Task: estimate the r2SCAN+U+rVV10 fit to orders result for Cl6CrNiRb2 (I4/mmm) (transition: Néel).
Answer: Weiss temperature θ from a fit to spin-configuration energies -112 K, width of the magnon spectrum from mapping the energies of magnetic orders onto a spin model 98 meV and magnon speed from a fit to the energies of magnetic configurations 24.9 km s⁻¹

Q: What does r2SCAN+U give for monoclinic sodium manganese dioxide?
A: The energy above hull (E_hull) of the Na-free host framework is 52 meV/atom.

Q: What does r2SCANh give for manganese tetrafluoride (I4_1md) (element: Li)?
A: The gravimetric capacity when filled with Li is 100 mAh/g.

Task: estimate the GGA-PBE result for Cs9GdTe6 (Cm).
Answer: net magnetic moment μ 0.44 μB/atom

Task: estimate the r2SCAN+rVV10 result for Cl6H9Mo2N3 (Cm).
Answer: volume 14.1 Å³/atom

In experiments on BaCl2 (Fm-3m), the volume is 32.95 Å³/atom (diffraction).
Q: What does r2SCAN+rVV10 give for BaCl2 (P-62m)?
A: The volume is 28.8 Å³/atom.

Task: estimate the r²SCAN result for CoFeMg2Si2 (Pmc2_1).
Answer: formation energy per atom -0.21 eV per atom

Task: estimate the r²SCAN result for Cs3Sb4SnTa (P2_1).
Answer: formation energy per atom -0.34 eV per atom

Q: What does r2SCAN+U give for FeMn2O6W (P1)?
A: The volume is 11.4 Å³/atom.

In the lab, BaTiS3 (P63/mmc) shows a volume of 22.92 Å³/atom (diffraction).
Q: What does r2SCAN+rVV10 give for barium titanium sulfide (Cmc2_1)?
A: The volume is 22.9 Å³/atom.

Task: estimate the r²SCAN result for Li6GaSi (R3m) (remark: the magnetic order is undecided).
Answer: maximum magnetic moment on an individual atom 0.04 Bohr magnetons, magnetisation μ0M 0.04 T, absolute DOS spin polarization at EF 28 % and min(E_non-FM) − EFM 3 meV per magnetic atom

Q: What does r2SCAN+D4 give for As2GeS5 (P2_1)?
A: The volume is 28.7 Å³/atom.

Task: estimate the r2SCAN+U result for La2Be2MnO7 (P21212) (remark: the magnetic order is undecided).
Answer: maximum magnetic moment on an individual atom 2.41 Bohr magnetons, magnetisation μ0M 0.24 T and min(E_non-FM) − EFM 0.0 meV per magnetic atom

In experiments on CuSO4 (CuSO4 type, Pnma), the ordered moment is 0.8 μB (for Cu, neutron diffraction).
Q: What does r2SCAN+rVV10 give for CuSO4 (Cmcm)?
A: The maximum magnetic moment on an individual atom is 0.72 Bohr magnetons, the magnetisation μ0M is 0.00 T and the min(E_non-FM) − EFM is -13 meV per magnetic atom.

Q: What does r²SCAN give for NiO4Ta (P2)?
A: The maximum magnetic moment on an individual atom is 1.60 Bohr magnetons, the magnetisation μ0M is 0.00 T and the min(E_non-FM) − EFM is -3 meV per magnetic atom.

Task: estimate the GGA-PBE result for CsGdSe2 (R-3m).
Answer: net magnetic moment μ 0.00 μB/atom